Simulation summary

* IrB$_2$ (Pmmn, no. 59): r2SCAN electronic density of states near the Fermi level (within about 0.2 eV) 0.261 states/eV per atom
* HgZnTe$_2$ (P$\bar{4}$m2, no. 115), (001) plane strained biaxially by -3%: TASK computed E$_{gap}$ 0.86 eV
* Mg$_5$Se$_2$Te$_3$ (I$\bar{4}$m2, no. 119), +1.6% [001] uniaxial strain, lateral dimensions fixed: PBEsol total (electronic + ionic) dielectric constant 7.9
* SrMgAu$_2$Ga$_2$ (P$\bar{3}$m1, no. 164): HSE06 electronic density of states near the Fermi level (within about 0.2 eV) 0.275 states/eV per atom
* Rb$_4$Au$_4$Se$_2$TeS (Imm2, no. 44): HSE06 computed E$_{gap}$ 2.63 eV
* TaW$_5$ (Cmmm, no. 65), 6 GPa: HSE06 computed E$_{gap}$ 0.00 eV
* K$_4$CdAs$_2$ (R$\bar{3}$m, no. 166), 2 GPa: optB88-vdW hole effective mass (harmonic mean over directions) 1.974 m_0
* Tl$_2$Se (P$\bar{3}$m1, no. 164), lattice parameters set to In$_2$Se values: r2SCAN minimum optical phonon frequency ω$_{min}$ at the Γ point (imaginary modes negative) 68.27 cm-1
* Si$_4$C$_3$Ge (P$\bar{4}$3m, no. 215), 8 GPa: HSE06 computed E$_{gap}$ 0.00 eV
* FeSnSi (I4/mmm, no. 139): PBEsol K$_0$ 135 GPa
* Ti$_3$Ni$_2$Au$_3$ (P$\bar{6}$2m, no. 189): PBEsol electronic density of states near the Fermi level (within about 0.2 eV) 0.810 states/eV per atom, G$_{Hill}$ 64.89 GPa, Young's modulus E in the Hill approximation 173.0 GPa, second-order elastic constant C$_{11}$ 289.6 GPa, second-order elastic constant C$_{12}$ 134.6 GPa, second-order elastic constant C$_{13}$ 128.2 GPa
* Pt$_2$AuCu$_3$ (P4/mmm, no. 123): HSE06 electronic density of states near the Fermi level (within about 0.2 eV) 0.207 states/eV per atom
* YOs (P6$_3$/mmc, no. 194): r2SCAN computed E$_{gap}$ 0.00 eV
* HfZrO$_4$ (I$\bar{4}$m2, no. 119): r2SCAN (remark: doubtful: two programs disagree under PBEsol) lattice thermal conductivity (κ$_{xx}$ + κ$_{yy}$ + κ$_{zz}$)/3 at 300 K 15.65 W/m·K, in-plane (⊥ c) lattice thermal conductivity at 300 K 19.45 W/m·K, κ$_{ph}$ ∥ c at 300 K 8.047 W/m·K, mean κ$_{lat}$ of the monoisotopic crystal at T = 300 K 15.77 W/m·K
* I$_8$BrCl$_3$ (P1, no. 1): HSE06+D3(BJ) E$_{form}$ -0.45 eV per atom
* LaPdGeN (P4/nmm, no. 129): PBEsol cell volume per atom 17.1 Å³ per atom
* Ti$_2$PtNiGe$_2$ (R3m, no. 160): SevenNet-l3i5 (machine-learned potential) cell volume per atom 16.4 Å³ per atom
* ZrSn$_2$S$_3$Se$_3$ (P3m1, no. 156), (0001) plane strained biaxially by +1%: r2SCAN+D3(BJ) cell volume per atom 24.9 Å³ per atom
* SnTaNbO$_6$ (Cm, no. 8), (001) plane strained biaxially by +0.5%: HSE06 cell parameter a 9.998 Å, b-axis length 3.858 Å, unit-cell edge length c 7.688 Å, crystallographic density D$_x$ 5.977 g/cm^3, mean distance to the closest neighbouring atom 1.901 Å, minimum first-shell coordination distance d$_{min}$ of Sn 2.174 Å
* BaMgAlSn$_2$ (I$\bar{4}$m2, no. 119): r2SCAN minimum optical phonon frequency ω$_{min}$ at the Γ point (imaginary modes negative) 45.23 cm-1
* V4NiPd (Cmmm), +3% biaxial strain in the (001) plane, other dimensions held: HSE06 (remark: without LO-TO splitting) highest Γ-point phonon frequency 296 cm-1
* BaHfAs2 (R-3m): HSE06 electronic density of states near the Fermi level (within about 0.2 eV) 0.090 states/eV per atom
* HfTi$_2$V$_6$Mn$_3$ (Immm, no. 71), (001) plane strained biaxially by -3.6%: HISS computed E$_{gap}$ 0.00 eV
* YNbO4 (I41/amd): MACE-MPA-0 (machine-learned potential) cell volume per atom 15.2 Å³ per atom; vs experimental value: YNbO4 (C2/c): volume = 12.22 Å³/atom (diffraction)
* BaMgSF$_2$ (P4mm, no. 99): PBEsol total (electronic + ionic) dielectric constant 9.9
* K$_2$CaH$_3$F (Immm, no. 71), (001) plane strained biaxially by -1%: r2SCAN (remark: without LO-TO splitting) highest Γ-point phonon frequency 1334 cm-1
* Au$_2$TeS (Cmc2$_1$, no. 36): PBEsol (remark: doubtful) cell parameter a 3.947 Å, b-axis length 11.74 Å
* GaAl$_2$N$_3$ (Immm, no. 71): r2SCAN computed E$_{gap}$ 3.40 eV; vs experimental value: GaAl2N3 (alloy, P63mc): band gap = 4.87 eV (film, optical transmittance and reflectance)
* PbCdSSe (P6$_3$mc, no. 186), 1 GPa: r2SCAN+rVV10 (remark: without LO-TO splitting) highest Γ-point phonon frequency 230 cm-1
* ScPt$_2$In (P6$_3$/mmc, no. 194): r2SCAN electronic density of states near the Fermi level (within about 0.2 eV) 0.567 states/eV per atom
* SO$_2$ (Pmc2$_1$, no. 26): HSE06+BSE E$_b$ (lowest direct exciton) 2.014 eV, spectral position of the lowest-energy bright exciton 4.390 eV, refractive index at λ = 589 nm from the Bethe–Salpeter equation 1.886; vs experimental value: SO2 (Aea2): refractive index = 1.48 (film, at 670 nm, 85 K, two-angle laser interferometry)
* SrMgIrGa (R3m, no. 160): HSE06 electronic density of states near the Fermi level (within about 0.2 eV) 0.518 states/eV per atom